DFT results

Ca6N3Br2F (P-3m1) was studied in r²SCAN, where its volume equals 18.6 Å³ per atom.
In experiments on MnSb (P63/mmc), the volume is 21.26 Å³/atom (diffraction). MnSb (manganese monoantimonide) (Pmma) was studied in r²SCAN, where its volume equals 22.1 Å³ per atom.
Within r2SCAN+U+rVV10, Na2TlCrCl8 (P2/m) is found to have a volume of 24.0 Å³ per atom.
NaCaCuF6 (P-31c) was studied in r²SCAN, where its volume equals 13.4 Å³ per atom.
Li2ZnHfO4 (I-4m2) was studied in r²SCAN, where its volume equals 9.8 Å³ per atom.
As measured, CsGa(SeO3)2 (C2/m) has a volume of 16.47 Å³/atom (173 K, diffraction). CsGa(SeO3)2 (C2/m) was studied in r²SCAN, where its volume equals 16.7 Å³ per atom.
Within r²SCAN, Ce11Ni4In9 (Cmmm) is found to have a volume of 25.8 Å³ per atom.
CsCmS4 (P4/nbm) was studied in r2SCAN+rVV10, where its volume equals 26.0 Å³ per atom.
Rb3LiZn2F8 (P-3m1) was studied in r²SCAN, where its volume equals 16.2 Å³ per atom.
Within r²SCAN, Sc4HfAu5 (P4/mmm) is found to have a volume of 19.4 Å³ per atom.
YbHf(PO4)2 (C2/m) was studied in r²SCAN, where its volume equals 13.1 Å³ per atom.
Sn2TeSe (R-3m) was studied in r2SCAN+rVV10, where its volume equals 29.2 Å³ per atom.
C11H11ClN4O2 (Cc) was studied in r2SCAN+rVV10, where its volume equals 9.6 Å³ per atom.
Within r²SCAN, Ca5Ag4Ga (P4/mmm) is found to have a volume of 24.9 Å³ per atom.
Within r²SCAN, Er3BeCrS7 (P63) is found to have a volume of 19.5 Å³ per atom.
K2CuBr4 (P4/mmm) was studied in r2SCAN+U+rVV10, where its volume equals 32.8 Å³ per atom.